DFT results

| formula | symmetry | system | experiment | theory | remark | result |
|---|---|---|---|---|---|---|
| BaBPO5 | P3_221, #154 | - | - | HSE | - | net magnetization 0.0 μB/atom |
| TaSi15C16 | Cm, #8 | - | - | r²SCAN | - | E_f -0.2 eV/atom |
| MgO | - | Au dopant on a Mg site (AuMg) | - | the study of a defect (r2SCAN, against HSE06's band edges) | - | ΔH_f of the defect at E_F = E_VBM + E_g/2 in its most favorable growth limit 3.62 eV |
| NaRu2O4 | Pnma, #62 | - | - | r²SCAN | - | calculated band gap 0.0 eV |
| Ta3GaN | Cmcm | (131) surface | - | the study of adsorption in HSE06 (starting from r2SCAN's structures) | on one of two sides that nearly tie | ΔE_ads(OH) at the HSE06 level -2.168 eV |
| ZrVO4 | I4_1/a, #88 | - | - | r2SCAN+U | - | D_calc 5.35 g cm⁻³; E_compound − E_competing phases 29 meV/atom |
| UCoGa | P-62m | (11-20) surface | - | r²SCAN | - | specific surface energy 1.7 J/m² |
| Ag2CdSiSeS3 | Pmn21 | (010) surface, slab: large | - | the study of adsorption in HSE06 (starting from r2SCAN's structures) | - | H adsorption energy (HSE06) 1.54 eV |
| Gd2HgS4 | I-42d, #122 | - | - | HSE | - | calculated smallest direct band-gap energy E_g,dir 1.96 eV; calculated E_gap with SO coupling 1.96 eV |
| Mg3N2 | Ia-3, #206 | - | - | r2SCAN+rVV10 | - | bulk modulus K 121 GPa |
| ScNbNi2Sn2 | R3m | - | - | TASK | - | calculated band gap 0.7 eV |
| IrTaO4 | I4_1md, #109 | - | - | HSE | - | calculated band gap 2.5 eV |
| Ti4GeN3 | P6_3/mmc, #194 | neutral Ge vacancy (VGe), Ge-rich limit | - | r²SCAN | - | formation energy 0.9 eV |
| Cr2Ir | Fd-3m | - | - | r²SCAN | - | D_calc 13.50 g cm⁻³; E_compound − E_competing phases 212 meV/atom; E_coh per atom 4.65 eV/atom; DOS at E_F 0.63 per eV per atom |
| BiAlTeO6 | P-31c, #163 | - | - | G0W0 with spin-orbit coupling | - | calculated band gap 4.1 eV |
| NaNiAsO4 | R-3, #148 | - | - | GGA-PBEsol | - | average volume per atom 13 A^3/atom |
| ZrCr2Al20 | Fd-3m, #227 | - | - | r²SCAN | - | D_calc 3.38 g cm⁻³; E_compound − E_competing phases 54 meV/atom; E_coh per atom 3.78 eV/atom; DOS at E_F 0.36 per eV per atom |
| Mg6In2N | P4/mmm | interstitial C | - | r²SCAN | - | interstitial carbon binding energy -1.20 eV; ΔV on adding one C atom 3.5 Å^3; change in total magnetic moment of the cell on adding one C atom 0.00 Bohr magnetons |
| PbMg11Zn24O36(111) | Fmm2, #42 | - | - | r²SCAN | may be polar | specific surface energy 1.5 J/m² |
| NdFe5Ga7(011) | Imm2, #44 | - | - | r²SCAN | - | specific surface energy 1.6 J/m² |
| Sr2ZnO3 | C2/c, #15 | - | - | r²SCAN | - | net magnetization 0.0 μB/atom |
| NaSn4Se5 | I4/m | - | - | r2SCAN+rVV10 | - | net magnetization 0.0 μB/atom |
| CsLuCdTe3 | Cmcm, #63 | - | - | derived from HSE06, and from the study of doping limits (r2SCAN+rVV10, against HSE06's band edges) | - | energy span from the hole-doping limit to the electron-doping limit 2.05 eV |
| Zr5CoSb3 | P6_3/mcm, #193 | - | - | r2SCAN+rVV10 | - | D_calc 7.93 g cm⁻³; E_compound − E_competing phases 10 meV/atom; E_coh per atom 5.57 eV/atom; DOS at E_F 0.53 per eV per atom |
| Mn2FeCo | F-43m | (210) surface | - | r²SCAN | - | specific surface energy 2.1 J/m² |
| Cs2PdAg2 | R-3m, #166 | - | - | r2SCAN+rVV10 | - | D_calc 4.73 g cm⁻³; E_compound − E_competing phases 56 meV/atom; E_coh per atom 2.46 eV/atom; DOS at E_F 0.31 per eV per atom |
| NdThCo4 | R3m, #160 | - | - | r²SCAN | - | D_calc 10.39 g cm⁻³; E_compound − E_competing phases 92 meV/atom; DOS at E_F 0.52 per eV per atom |
| Ti2Sn3O10 | Cmm2, #35 | - | - | r²SCAN | - | depth of the hole polaron level 1.37 eV; self-trapping energy of the hole polaron 0.357 eV |
| BaSrZnTeO6 | F-43m | - | - | HSE | - | calculated smallest direct band-gap energy E_g,dir 2.94 eV |
| hexagonal NbSi2 | - | - | formation enthalpy -161.1 kJ/mol (powder, 298 K, direct synthesis calorimetry) | r²SCAN | - | E_f -0.5 eV/atom |
| LiCd2InS4 | Cm | - | - | HSE | - | calculated band gap 2.3 eV |
| Nb4CuSi(100) | P4/mcc, #124 | - | - | r²SCAN | - | specific surface energy 2.5 J/m² |